Calculated properties

[GGA-PBEsol] Ag₂HgSnSTe₃ (space group Cm, No. 8), under an applied pressure of 2 GPa: mean atomic volume = 29.0 Å3/atom
[HSE12s] SrZnSi (space group P6₃/mmc, No. 194): mean atomic volume = 24.2 Å3/atom
[HSE06+D3(BJ)] SbOF (space group Pna2₁, No. 33): mean atomic volume = 16.9 Å3/atom [measured: SbOF (Pnma): volume = 16.62 Å³/atom (diffraction)]
[HISS] MgLaPdSi₂ (space group F222, No. 22): mean atomic volume = 19.2 Å3/atom
[DFT-LDA] Li2TlSbBr6 (space group R-3): mean atomic volume = 29.8 Å3/atom
[HISS+SOC] ordered In₂S₂Te₀.₅Se₀.₅ (space group C2/m, No. 12): mean atomic volume = 25.5 Å3/atom
[TM] Mg₂ZnO₃ (space group I4/mmm, No. 139): mean atomic volume = 9.5 Å3/atom
[HSE06 hybrid DFT] PtSb₂ (space group Fm-3m, No. 225): mean atomic volume = 23.7 Å3/atom [measured: PtSb2 (Pa-3): volume = 22.28 Å³/atom (diffraction)]
[DFT-LDA] Al₄N₃P (space group Cm, No. 8): mean atomic volume = 12.3 Å3/atom
[r2SCAN+rVV10] CrSi2 (space group Fddd): mean atomic volume = 11.5 Å3/atom [measured: CrSi2 (P6422): volume = 12.02 Å³/atom (diffraction)]
[r2SCAN+rVV10] ordered Sn₀.₂₅Ge₀.₇₅Se₀.₂₅S₀.₅Te₀.₂₅ (space group Pm, No. 6): mean atomic volume = 24.8 Å3/atom
[HSE06 hybrid DFT] MoPt2Ni (space group P4/mmm): mean atomic volume = 14.2 Å3/atom
[GGA-PBEsol] KBaSb (space group F-43m, No. 216): mean atomic volume = 44.8 Å3/atom
[GGA-PBEsol] Ba3Mg2As4 (space group C2/m), at 1.5 GPa: mean atomic volume = 27.8 Å3/atom
[PBEsol+D3] AgInGeTe₂S₂ (space group C2, No. 5): mean atomic volume = 27.1 Å3/atom
[PET-OMAD-S+D3(BJ) (machine-learned potential)] Sr₂SCl₂ (space group R-3m, No. 166): mean atomic volume = 27.5 Å3/atom
[SOGGA] LaYO₃ (space group P-6m2, No. 187): mean atomic volume = 20.1 Å3/atom
[r2SCAN meta-GGA] Ge6SiC (space group R3m): mean atomic volume = 19.7 Å3/atom
[MS-PBEl] Ta₂Al₃ (space group C2/m, No. 12): mean atomic volume = 16.5 Å3/atom
[SevenNet-0+D3(BJ) (machine-learned potential)] ZnAl₂SnO₆ (space group P-3m1, No. 164): mean atomic volume = 11.3 Å3/atom
[PBEsol+D3(BJ)] Sb₂S₂Se (space group R3m, No. 160): mean atomic volume = 23.2 Å3/atom
[GGA-PBEsol] TaCu (space group Cmcm): mean atomic volume = 14.6 Å3/atom
[DFT-LDA] Ga₂AlBP₄ (space group Amm2, No. 38), -1.5% [010] uniaxial strain: mean atomic volume = 17.6 Å3/atom
[SevenNet-0 (machine-learned potential)] Nb₂VSi₂ (space group P4/mbm, No. 127): mean atomic volume = 15.1 Å3/atom
[r2SCAN+D3(BJ)-ATM] MgGeSb₂O₈ (space group C2/m, No. 12): mean atomic volume = 12.2 Å3/atom
[GGA-PBEsol] CsKLi₄LaAcAs₄ (space group Cm, No. 8): mean atomic volume = 26.1 Å3/atom
[r2SCAN meta-GGA] Y₂AgSi (space group Amm2, No. 38): mean atomic volume = 23.8 Å3/atom
[PET-OMAD-S+D3(BJ) (machine-learned potential)] ZnN6 (space group P21/c), +0.75% uniaxial strain along [010]: mean atomic volume = 13.4 Å3/atom
[GGA-PBEsol] TaH (space group Cccm, No. 66): mean atomic volume = 10.1 Å3/atom
[PET-OMAD-S (machine-learned potential)] CaPdO3 (space group Cmcm): mean atomic volume = 11.1 Å3/atom
[rev-vdW-DF2] ordered Ge₀.₅Si₀.₅C (space group P-6m2, No. 187), +1% [1-100] uniaxial strain: mean atomic volume = 15.1 Å3/atom
[r2SCAN-L] ordered Sn₀.₂₅Si₀.₇₅ (space group Cm, No. 8), biaxially strained by +3% in the (001) plane: mean atomic volume = 24.2 Å3/atom